Simulation summary

defect chalcopyrite zinc indium selenide, under +0.75% of biaxial strain in the (001) plane; DFT (LDA); calculated width of the largest electronic gap close to EF 0.865 eV; calculated gap between the highest occupied and lowest unoccupied levels 0.865 eV; vs experiment: unstrained ZnIn2Se4 (defect chalcopyrite, I-4): band gap = 1.82 eV (photoelectric)
ZnHgS2 [Cm], Mg substituting for Hg (site 2 of 2), 1 in 9; HSE06@PBE; calculated width of the largest electronic gap close to EF 1.685 eV; calculated gap between the highest occupied and lowest unoccupied levels 1.685 eV
trigonal Cd3S4Se2Zn3 [P3m1], Bi substitutional on Cd (site 2 of 3), 1 in 9; DFT-PBEsol (remark: doubtful: the moment doesn't fit the electron count, so bands are partly filled on this k-mesh); calculated width of the largest electronic gap close to EF 1.182 eV; calculated gap between the highest occupied and lowest unoccupied levels 0.000 eV
hexagonal S2ScTl [P6_3/mmc], Cd substitutional on Sc, under +1% of biaxial strain in the (0001) plane, 1 in 8; DFT-PBEsol; calculated width of the largest electronic gap close to EF 0.688 eV; calculated gap between the highest occupied and lowest unoccupied levels 0.000 eV; vs experiment: undoped S2ScTl (P63/mmc): band gap = 1.51 eV (optical)
defect chalcopyrite cadmium thiogallate [I-4]; HSE06@PBE; calculated width of the largest electronic gap close to EF 3.271 eV; calculated gap between the highest occupied and lowest unoccupied levels 3.271 eV; vs experiment: band gap = 3.44 eV (defect chalcopyrite, 298 K)
BaSr2Ti3O9 [P4/mmm]; hybrid DFT (HSE06); calculated width of the largest electronic gap close to EF 3.240 eV; calculated gap between the highest occupied and lowest unoccupied levels 3.240 eV
HfC [P63mc]; TPSS; calculated width of the largest electronic gap close to EF 0.824 eV; calculated gap between the highest occupied and lowest unoccupied levels 0.824 eV
tetragonal Co2S4Zn [I4_1/amd]; DFT-PBEsol; calculated width of the largest electronic gap close to EF 0.525 eV; calculated gap between the highest occupied and lowest unoccupied levels 0.525 eV
trigonal H2Mg2O3 [P-3m1], F substitutional on O (6-fold site), 1 in 12; rev-vdW-DF2; calculated width of the largest electronic gap close to EF 2.928 eV; calculated gap between the highest occupied and lowest unoccupied levels 0.000 eV
tetragonal yttrium oxytelluride [I4/mmm]; HSE06@PBE; calculated width of the largest electronic gap close to EF 1.722 eV; calculated gap between the highest occupied and lowest unoccupied levels 1.722 eV
triclinic ordered Hf0.8Ti0.2S2 [P-1], neutral S monovacancy (site 2 of 5), 30-atom cell; optB88-vdW; calculated width of the largest electronic gap close to EF 0.640 eV; calculated gap between the highest occupied and lowest unoccupied levels 0.000 eV
Cs2PtC2 [P-3m1]; DFT-PBEsol; calculated width of the largest electronic gap close to EF 1.152 eV; calculated gap between the highest occupied and lowest unoccupied levels 1.152 eV
monoclinic cadmium hafnate [Cm]; HSEsol; calculated width of the largest electronic gap close to EF 3.450 eV; calculated gap between the highest occupied and lowest unoccupied levels 3.450 eV
4H-zinc sulfide, neutral Zn monovacancy (site 2 of 2), under +1.6% of biaxial strain in the (0001) plane, 32-atom cell; DFT-PBE (remark: doubtful: the moment doesn't fit the electron count, so bands are partly filled on this k-mesh); calculated width of the largest electronic gap close to EF 2.104 eV; calculated gap between the highest occupied and lowest unoccupied levels 0.000 eV; vs experiment: undoped ZnS (4H, P63mc): band gap = 3.85 eV
monoclinic MgC4H4O4 [C2]; DFT (r2SCAN); calculated width of the largest electronic gap close to EF 5.788 eV; calculated gap between the highest occupied and lowest unoccupied levels 5.788 eV
monoclinic C2SiTi [Cm], As substitutional on C (site 8 of 8), 1 in 24; hybrid DFT (HSE06) (remark: doubtful: the moment doesn't fit the electron count, so bands are partly filled on this k-mesh); calculated width of the largest electronic gap close to EF 0.875 eV; calculated gap between the highest occupied and lowest unoccupied levels 0.000 eV; total magnetic moment per cell 0.500 Bohr magnetons; maximum site-projected spin moment 0.091 Bohr magnetons
trigonal ordered SbTe0.5Se0.5 [P3m1], neutral Sb monovacancy (site 1 of 6), 36-atom cell; PBE+D3(BJ); calculated width of the largest electronic gap close to EF 0.207 eV; calculated gap between the highest occupied and lowest unoccupied levels 0.000 eV
monoclinic ordered In0.5Ga0.5AlO3 [Cm]; HSE06@PBE; calculated width of the largest electronic gap close to EF 4.278 eV; calculated gap between the highest occupied and lowest unoccupied levels 4.278 eV
BiIr2NbS8, neutral Ir vacancy (site 2 of 2) in a sheet, 36-atom cell; PBE0; calculated width of the largest electronic gap close to EF 1.529 eV; calculated gap between the highest occupied and lowest unoccupied levels 1.529 eV; total magnetic moment per cell 1 Bohr magnetons; maximum site-projected spin moment 0.328 Bohr magnetons
rhombohedral ordered Ge0.125Si0.875 [R3m], Sb substitutional on Ge, 1 in 4; DFT-PBEsol; calculated width of the largest electronic gap close to EF 0.309 eV; calculated gap between the highest occupied and lowest unoccupied levels 0.000 eV
monoclinic ordered Cd0.25Zn0.75O [Cm], neutral Cd monovacancy (site 2 of 2), 32-atom cell; HSE06+D4; calculated width of the largest electronic gap close to EF 1.216 eV; calculated gap between the highest occupied and lowest unoccupied levels 0.247 eV; total magnetic moment per cell 2 Bohr magnetons; maximum site-projected spin moment 0.601 Bohr magnetons; vs experiment: Cd0.25Zn0.75O (alloy, P63mc): band gap = 2.46 eV (film, near-band-edge luminescence)
rhombohedral graphite (carbon), F at a substitutional site, 1 in 32; DFT-PBE; calculated width of the largest electronic gap close to EF 0.261 eV; calculated gap between the highest occupied and lowest unoccupied levels 0.000 eV; vs experiment: undoped C (phase not stated): band gap = 5.47 eV (300 K)
Zr3SiO8 [P-43m], neutral O vacancy (4-fold site), 48-atom cell; r2SCAN+rVV10; calculated width of the largest electronic gap close to EF 2.348 eV; calculated gap between the highest occupied and lowest unoccupied levels 2.348 eV
α-Si3N4 [P31c], Bi substituting for Si (site 1 of 2), 1 in 12; DFT-PBEsol; calculated width of the largest electronic gap close to EF 1.850 eV; calculated gap between the highest occupied and lowest unoccupied levels 0.323 eV; vs experiment: undoped Si3N4 (P31c): optical gap = 5.6 eV (powder, diffuse reflectance edge)